First-principles data

- Ba2SrHf3O9 (P4/mmm): PBE computed lowest direct band-gap energy E_dir 3.913 eV
- Ti2AgCu3Al2 (#6), biaxially strained by -4.5% in the (010) plane, cell otherwise fixed: PBE density of electronic states g(E) within roughly 0.2 eV on either side of the Fermi level 0.713 states/eV per atom, largest atomic spin magnetic moment 0.000 μ_B, elastic strain energy 60.30 meV/atom, direction-averaged in-plane stress σip (positive for tension) -15.79 GPa
- SnSi5C6 (#8), biaxially strained by -3.6% in the (001) plane, cell otherwise fixed: HSE06 computed lowest direct band-gap energy E_dir 3.576 eV
- ScGaO3 (#194), under biaxial strain of +1.2% in the (11-20) plane: r2SCAN lattice strain perpendicular to the (11-20) planes -1.085 %
- NbCl4 (C2/m), at 1 GPa: PBE+D3(BJ) lattice parameter along the a axis 11.45 Å, b lattice parameter 6.756 Å, length of lattice vector c 8.048 Å, mass per unit volume 3.371 g/cm³, mean distance to the closest neighbouring atom 2.371 Å, shortest Cl–neighbor distance in the first coordination shell 2.304 Å; vs measured: NbCl4 (C2/m): b = 6.838 Å (powder X-ray diffraction, on the paper's own axes); NbCl4 (C2/m) at ambient pressure: density = 3.23 g/cm³
- Cd4HgS2Te3 (Cm), +1% biaxial strain in the (100) plane: HSE06@PBE computed lowest direct band-gap energy E_dir 0.767 eV
- Ga2B3N3P2 (#8): PBE mean atomic volume 10.5 A^3/atom
- BaCaSn2O6 (#225): PBEsol mean atomic volume 13.6 A^3/atom
- Sc2O3 (R3m), +2.4% uniaxial strain along [11-20], other dimensions held: PBEsol (remark: doubtful) electron effective mass m* 0.90 m₀
- h-BN, -1% uniaxial strain parallel to [1-100]: GFN1-xTB (tight binding) (remark: without LO-TO splitting) highest phonon wavenumber at q = 0 (without LO–TO splitting) 1284 cm-1; vs measured: unstrained BN (hexagonal, AA' stacking, P63/mmc): highest zone-centre phonon = 1366 cm⁻¹ (Raman spectroscopy)
- Y2ZrNb (#25): PBEsol mean atomic volume 24.3 A^3/atom
- Pb2ZrTiO6 (Amm2): PBEsol (remark: doubtful) electron effective mass m* 0.47 m₀